DFT results

Task: estimate the r²SCAN+rVV10 result for Bi1 Ga1 Ge2 Te5 (space group P3m1, trigonal).
Answer: unit cell dimension a 4.160 Å and unit-cell parameter c 17.45 Å

Q: What does MACE-MPA-0+D3(BJ) (machine-learned potential) give for a neutral Ti vacancy (site 2 of 2) in MgCdTi2O6 (space group R3) (40-atom cell, from the pure elements)?
A: The E_form is 14.61 eV.

Task: estimate the HSE06 result for a (11-20)-oriented surface of B2 N1 P1 (space group P3m1, trigonal) (5.8 Å film).
Answer: E_vac − E_CBM 4.05 eV

Q: What does PW91 give for V_P^{×} (site 2 of 2) in Al6 As1 P2 Sb3 (space group Pmm2, orthorhombic) (48-atom cell, from the pure elements) (remark: doubtful: it includes the strain energy of another functional's geometry)?
A: The E_form is 3.78 eV.

Task: estimate the PBEsol result for the (100) surface of SnSiO4 (space group Pmn21) (7.4 Å film).
Answer: specific surface energy 1.64 J m-2

Task: estimate the PBEsol result for the (001) surface of bcc Fe (space group Im-3m) (7.1 Å film).
Answer: near-Fermi-level density of states (DOS, window half-width ≈ 0.2 eV) 1.030 states/eV per atom, spin polarization near EF -52.26 % and highest spin moment of any atom 3.112 μB

Task: estimate the r²SCAN+D3(BJ)-ATM result for a (11-20)-oriented surface of Br1 K1 O3 (space group R3m, rhombohedral) (8.9 Å film).
Answer: VBM depth below vacuum 6.85 eV

Task: estimate the PBE result for MnZnF4 (space group Cmmm).
Answer: unit cell dimension a 6.883 Å, cell parameter along the b axis 6.930 Å and unit-cell parameter c 3.254 Å

Task: estimate the r²SCAN+D3(BJ) result for a sheet of GaSe (space group C2/m) (3 layers).
Answer: CBM effective mass 0.36 m₀

Q: What does r²SCAN give for V_Ti^{×} in AlB2-type titanium diboride (24-atom cell)?
A: The average nearest-neighbor outward relaxation at the defect site is -0.001 Å and the largest displacement of a host atom is 0.013 Å.

Q: What does PBE give for a (11-20)-oriented surface of wurtzite indium monoantimonide (11.7 Å film)?
A: The E_vac − E_CBM is 4.01 eV.
Measurements on InSb (F-43m) find an electron affinity of 4.59 eV.

Q: What does WC give for Al1 Ga1 In2 P4 (space group Pm, monoclinic)?
A: The calculated band gap is 1.22 eV.
In experiments on Al0.25Ga0.25In0.5P (alloy, F-43m), the band gap is 2.25 eV (disordered alloy, at direct-indirect crossover composition).